Calculated properties

Compound, Space group, Case, Theory, Remark, Result, lab value
monoclinic ordered CoGe0.5Si0.5(001) surface, No. 4, 4.5 Å thick, r²SCAN, -, work function Φ 4.6 eV, -
orthorhombic ordered Mo0.25W0.75S2, No. 44, "neutral W vacancy (site 2 of 2), calculated in a cell of 24 atoms", HSEsol, -, calculated max. energy gap near EF 0.363 eV; calculated highest occupied to lowest unoccupied eigenvalue gap 0.363 eV, "Mo0.25W0.75S2 (alloy, P63/mmc): optical gap = 1.9 eV (1 layer, reflectance contrast at room temperature)"
Pt2CoNiCu4Al8, Fmm2, -, GGA-PBE, -, density of states within about 0.4 eV of the Fermi energy 0.305 states/eV per atom; ΔH_mix relative to PtNiCu2Al4 (Pmm2) and PtCoCu2Al4 (Pmm2) 0.650 meV/atom, -
hexagonal Li-Mg compound Li5Mg(10-10) surface, No. 189, 9.1 Å thick, MEAM (force field), doubtful, surface energy γ 0.4 J/m^2, -
ZnWO4, F-43m, "V substituting for W, 12.5% V", GGA-PBEsol, -, calculated max. energy gap near EF 3.963 eV; calculated highest occupied to lowest unoccupied eigenvalue gap 0.000 eV, -
zinc-blende GaP, F-43m, "(110) surface, 3.9 Å film", PBE0@PBE, -, calculated minimum direct energy gap 3.525 eV, bulk GaP (F-43m): smallest direct gap = 2.9 eV (300 K)
rhombohedral NaCrSe2 (sodium chromium selenide), No. 166, "(11-20) surface plane, 7.6 Å thick", MACE-MPA-0 (machine-learned potential), -, surface energy γ 0.6 J/m^2, -
orthorhombic Ca2Sn(001) surface, -, 4.8 Å thick, PBE+D3(BJ), -, work function Φ 2.4 eV, -
monoclinic GeSi5, No. 12, -, GGA-PBEsol, -, cell parameter a 20.09 Å; b 3.870 Å; c-axis lattice parameter 6.698 Å; density 2.882 g/cm^3; average distance from each atom to its closest neighbor 2.357 Å; conventional unit-cell parameter β 109.5 deg, -
monoclinic ordered W0.75Mo0.25N, No. 8, "B on the N site (next to 6 W), 1 out of 12", r²SCAN+rVV10, doubtful: it includes the strain energy of another functional's geometry, substitution energy -1.2 eV, -
trigonal ordered Mg0.5Zn0.5O(11-20) surface, No. 156, 8.2 Å thick, DFT-LDA, -, ionization energy 6.0 eV, -
monoclinic CdZnSSe, No. 8, "Tl on the Cd site (next to 4 Se), 25% Tl-doped, at a (11-20) biaxial strain of +1.5% (ordered structure's axes)", r²SCAN, -, calculated max. energy gap near EF 0.984 eV; calculated highest occupied to lowest unoccupied eigenvalue gap 0.000 eV, "Cd0.5Zn0.5S0.5Se0.5 (wurtzite, P63mc): band gap = 2.45 eV (film, 300 K, optical transmission)"
orthorhombic YSc2N3 (yttrium scandium nitride), No. 71, -, RPBE, doubtful: it includes the strain energy of another functional's geometry, formation enthalpy -1.6 eV atom⁻¹, -
hexagonal BN, No. 187, "Sn on the B site (site 1 of 2), 1 out of 18", revTPSS, -, total spin moment per cell 1 μB; maximum site-projected spin moment 0.321 μB, -
rhombohedral MgCd3SnSiO8, No. 160, -, GGA-PBEsol, -, density 6.183 g/cm^3; average distance from each atom to its closest neighbor 1.921 Å; cell parameter a 6.153 Å; c-axis lattice parameter 15.64 Å; avg. distance from Mg to its 6 NNs 2.170 Å; avg. distance from Cd to its 6 NNs 2.290 Å, -
WMo2S6, Cm, "sheet, 2 layers", DFT-LDA, doubtful, ionization energy 5.5 eV, -